Simulation summary

As measured, CsSnCl3 (Pm-3m) has a band gap of 2.83 eV (cubic perovskite, powder, 300 K, UV-visible diffuse reflectance). cubic perovskite CsSnCl3 was studied in HSE06@PBE, where its calculated band gap equals 1.13 eV.

Within GW (G0W0 from PBEsol), InGaAl2O6 (R3, No. 146) is found to have a calculated band gap of 5.17 eV.

Within PBE, the (11-20) surface of Cd5STe4 (R3m) (8.9 Å film) is found to have a calculated band gap of 1.57 eV.

Within HSE06@PBE, Mg3CdHg2Zn2Te8 (C2, No. 5) is found to have a calculated band gap of 1.66 eV.